| Compound | Space group | Functional | Result | experiment |
|---|---|---|---|---|
| Co4 Hf1 Mn2 Sb4 Ta1 | No. 82 | r2SCAN | bulk modulus 133 GPa | - |
| Zr8Rh7Bi8 | P-42m | r2SCAN | density 10.02 g/cm³; cohesive energy 5.19 eV/atom; states at Fermi level 0.151 per eV per atom | - |
| KCa5Sb3 | P4/nmm | r²SCAN+rVV10 | volume 33 Å³ per atom | - |
| Co2 La2 O8 Sr1 Th1 (103) surface | No. 123 | r2SCAN | ionization potential 4.2 eV | - |
| Ba1 Cu1 In1 S3 | No. 33 | r²SCAN+rVV10 | shear modulus 17 GPa; Young's modulus 47 GPa | - |
| Sc6V7W2N5 | P4/nmm | r2SCAN | net magnetic moment 0.0 μB per atom | - |
| GdPS4 | I41/acd | r2SCAN | volume 23 Å³ per atom | volume = 22.82 Å³/atom (diffraction) |
| Ge5 Sb2 Te5 | No. 156 | r2SCAN | net magnetic moment 0.0 μB per atom | - |
| O7 Se4 | No. 4 | r²SCAN+rVV10 | volume 15 Å³ per atom | - |
| Ba8Sr8Ca7GdBiMo7O48 | P1 | r2SCAN | density 5.56 g/cm³; energy above competing phases 17 meV/atom; cohesive energy 5.73 eV/atom | - |
| Ge1 Ni1 Pd3 Sb3 | No. 6 | r2SCAN | density 8.97 g/cm³; energy above competing phases 64 meV/atom; cohesive energy 3.89 eV/atom; states at Fermi level 0.37 per eV per atom | - |
| Ac1 O1 | No. 156 | r²SCAN+rVV10 | volume 23 Å³ per atom | - |